{"formula": "MnCo2AgN", "sg": "P4/mmm", "xc": "HSE06", "volume per atom [Å³ per atom]": 12.2}
{"formula": "Ta4ZrNbW2Co4", "sg": "Amm2", "case": "-0.75% equibiaxial strain in (001)", "xc": "PET-OMAD-S (machine-learned potential)", "volume per atom [Å³ per atom]": 14.9}
{"formula": "Hg4Se3Te", "sg": "R3m", "xc": "PET-OMat-S (machine-learned potential)", "volume per atom [Å³ per atom]": 32.3}
{"formula": "Li2Be2PAs", "sg": "P4mm", "xc": "PBEsol", "volume per atom [Å³ per atom]": 13.4}
{"formula": "Ba2TeBr2", "sg": "R-3m", "xc": "rVV10", "volume per atom [Å³ per atom]": 41.7}
{"formula": "ordered Ga0.25Al0.75", "sg": "C2/m", "xc": "HSE12s+SOC", "volume per atom [Å³ per atom]": 16.6}
{"formula": "Ba2Sb", "sg": "I4/mmm", "xc": "PBEsol", "volume per atom [Å³ per atom]": 41.0}
{"formula": "delafossite cuprous aluminate", "sg": "R-3m", "xc": "r2SCAN", "volume per atom [Å³ per atom]": 9.9, "experiment": "volume 10.04 Å³/atom (diffraction)"}
{"formula": "kesterite copper zinc tin sulfide", "case": "uniaxially strained by -4.5% along [001]", "xc": "vdW-DF2", "volume per atom [Å³ per atom]": 22.1, "experiment": "unstrained Cu2ZnSnS4 (I-4): volume 20.02 Å³/atom (293 K, diffraction)"}
{"formula": "rock salt magnesia", "case": "uniaxially strained by +1.6% along [110]", "xc": "r2SCAN", "volume per atom [Å³ per atom]": 9.4, "experiment": "unstrained MgO (Fm-3m): volume 9.35 Å³/atom (300 K, diffraction)"}
{"formula": "MnBeGeSiAs4", "sg": "I-4", "xc": "SevenNet-l3i5 (machine-learned potential)", "volume per atom [Å³ per atom]": 22.0}
{"formula": "TiHfSb", "sg": "I4/mmm", "xc": "PBEsol", "volume per atom [Å³ per atom]": 20.1}